DFT results

orthorhombic ZrPd in Cmcm, orthorhombic
functional: optB86b-vdW
formation energy from the elements: -0.67 eV/atom
measured: ZrPd (Cm): formation enthalpy = -122.6 kJ/mol (high-temperature mixing calorimetry at 1400 K)